DFT results

| formula | symmetry | expt. | functional | calculated band gap [eV] |
|---|---|---|---|---|
| orthorhombic barium lutetium telluride BaLu₂Te₄ | Pnma | - | HSE | 1.33 |
| B1 MgO | - | band gap 7.83 eV (rock salt) | DD-RSH-CAM | 8.57 |